Simulation summary

DFT (r2SCAN) gives ScCo3C (space group Pm-3m, #221) a mean atomic volume of 11.3 Å³/atom.

hybrid DFT (HSE06) gives ordered Mg0.4Cd0.6Se (space group I-4m2, #119) a mean atomic volume of 27.9 Å³/atom.

DFT (r2SCAN) predicts that BaAgZn (space group P-6m2, #187) has a mean atomic volume of 29.0 Å³/atom.

DFT (r2SCAN) gives Sr2SbCl (space group I41/amd, #141) a mean atomic volume of 34.8 Å³/atom.

r2SCAN+U predicts that Sm2MnTiO6 (space group P21/c, #14) has a mean atomic volume of 12.2 Å³/atom. As measured, it has a volume of 12.14 Å³/atom (diffraction).

HSEsol gives ThOTe (space group P4/nmm, #129) a mean atomic volume of 21.0 Å³/atom. In experiments on it, the volume is 21.27 Å³/atom (100 K, diffraction).